Crystal; Space group; Case; Theory; Remark; Result; experiment
cinnabar (HgS); -; point defect Se_S, 1 in every 12 substituted; HSE06@PBE; -; "computed widest gap near the Fermi level 1.848 eV; computed gap between filled and empty levels 1.848 eV"; undoped HgS (cinnabar (alpha), P3121): band gap = 2.1 eV (direct)
K₂GeAs₂; Ibam; point defect v_As×, periodic cell with 30 atoms; revPBE+D3(BJ); -; "computed widest gap near the Fermi level 0.527 eV; computed gap between filled and empty levels 0.196 eV"; -
Zr3N4; I41/amd; neutral Zr vacancy (4-fold site), 28-atom cell; GGA-PBEsol; doubtful: the moment doesn't fit the electron count, so bands are partly filled on this k-mesh; "computed widest gap near the Fermi level 0.428 eV; computed gap between filled and empty levels 0.000 eV"; undoped Zr3N4 (phase not stated): band gap = 2.2 eV (approximate value)
Ga₄In₂P₅As; Pm; -; r²SCAN; -; "computed widest gap near the Fermi level 1.222 eV; computed gap between filled and empty levels 1.222 eV"; -
Sb₂SSeI₂; Pmn2₁; point defect Si_Sb (5-fold site), 1 in every 8 substituted; HSEsol; doubtful; computed widest gap near the Fermi level 0.881 eV; -
Ag₃Na₃O₂I₂; P-4m2; -; HSE; -; "computed widest gap near the Fermi level 1.750 eV; computed gap between filled and empty levels 1.750 eV"; -
Ir₂MgO₄; Fd-3m; point defect v_O×, periodic cell with 28 atoms; HSE06@PBE; -; "computed widest gap near the Fermi level 2.038 eV; computed gap between filled and empty levels 2.038 eV"; -
ordered Sn₀.₃Ge₀.₄Si₀.₃; Cm; -; r²SCAN; -; "computed widest gap near the Fermi level 0.343 eV; computed gap between filled and empty levels 0.343 eV"; -
ordered Hg₀.₅Zn₀.₅Te; P3m1; point defect Hg_Te× (next to 3 Hg and 1 Zn), periodic cell with 36 atoms; PBE+D4; -; "computed widest gap near the Fermi level 0.370 eV; computed gap between filled and empty levels 0.370 eV"; -
ordered MoSe₁.₂₅S₀.₇₅; P1; point defect Se_Mo× (site 4 of 4), periodic cell with 24 atoms; PBE+D3(BJ); doubtful: it relaxed to a cell whose proportions differ from the given one's by over 8%; "computed widest gap near the Fermi level 0.335 eV; computed gap between filled and empty levels 0.000 eV"; -
Sb₃GaSe₄Te₂; -; point defect Br_Se (site 1 of 4) in a sheet, 1 in every 8 substituted; HSE; doubtful: the cell may not be fully relaxed; computed widest gap near the Fermi level 0.555 eV; -
ordered Al₀.₇₅Ga₀.₂₅N; Pm-3m; -; r²SCAN; -; "computed widest gap near the Fermi level 2.531 eV; computed gap between filled and empty levels 2.531 eV"; Al0.75Ga0.25N (alloy, wurtzite, P63mc): band gap = 5.25 eV (film, 300 K, deep-UV photoluminescence)